{"compound": "Fe3Ni2 intermetallic", "space_group": "P4/mmm", "system": "+2% biaxial strain in (001), no Poisson relaxation", "method": "EAM (force field)", "remark": "doubtful: it relaxed to a cell whose proportions differ from the given one's by over 8%", "energy relative to the unstrained cell [meV/atom]": 10.44, "mean in-plane stress, positive in tension [GPa]": 6.777}
{"compound": "Ga2Ni2Sn", "space_group": "P4/mbm", "method": "SevenNet-0 (machine-learned potential)", "remark": "without LO-TO splitting", "highest zone-center phonon [cm⁻¹]": 231}
{"compound": "yttrium tantalate", "space_group": "P-4m2", "experiment": "YTaO4 (C2/c): optical gap = 5.0 eV (single crystal, absorption edge from Tauc plots of polarized transmittance)", "method": "DFT-HSE06", "calculated smallest direct gap [eV]": 4.248}
{"compound": "cubic hafnia", "experiment": "HfO2 (phase not stated): formation enthalpy = -1145.5 kJ/mol", "method": "DFT (LDA)", "remark": "doubtful: it includes the strain energy of another functional's geometry", "formation energy [eV per atom]": -3.85}
{"compound": "strontium hafnium zirconium oxide (Sr2HfZrO6)", "space_group": "P4/mbm", "method": "MACE-MPA-0 (machine-learned potential)", "volume [Å³ per atom]": 14.2}
{"compound": "TaCoCu intermetallic", "space_group": "Imma", "method": "DFT-r2SCAN", "remark": "doubtful: a missing or small moment may come from starting with too little spin, or none", "formation energy [eV per atom]": 0.06}
{"compound": "AsNbSi", "space_group": "P4/nmm", "method": "MACE-MPA-0 (machine-learned potential)", "remark": "without LO-TO splitting", "highest zone-center phonon [cm⁻¹]": 324}
{"compound": "lithium molybdenum selenide (LiMo3Se6)", "space_group": "P-3m1", "method": "vdW-DF-C09", "density of states within about 0.2 eV of the Fermi level [states/eV per atom]": 0.578}